Calculated properties

Cs2LiMoF6 (Fm-3m); DFT-LDA; volume: 15 Å³ per atom
monoclinic Nb₄CN₃ (Pm, no. 6); r²SCAN; volume: 12 Å³ per atom
orthorhombic Rb₂SnAs₂ (Ibam, no. 72); HSE; volume: 37 Å³ per atom [experiment: volume 36.15 Å³/atom (diffraction)]
monoclinic Al₄PN₂Sb (Pm, no. 6); DFT-LDA; volume: 15 Å³ per atom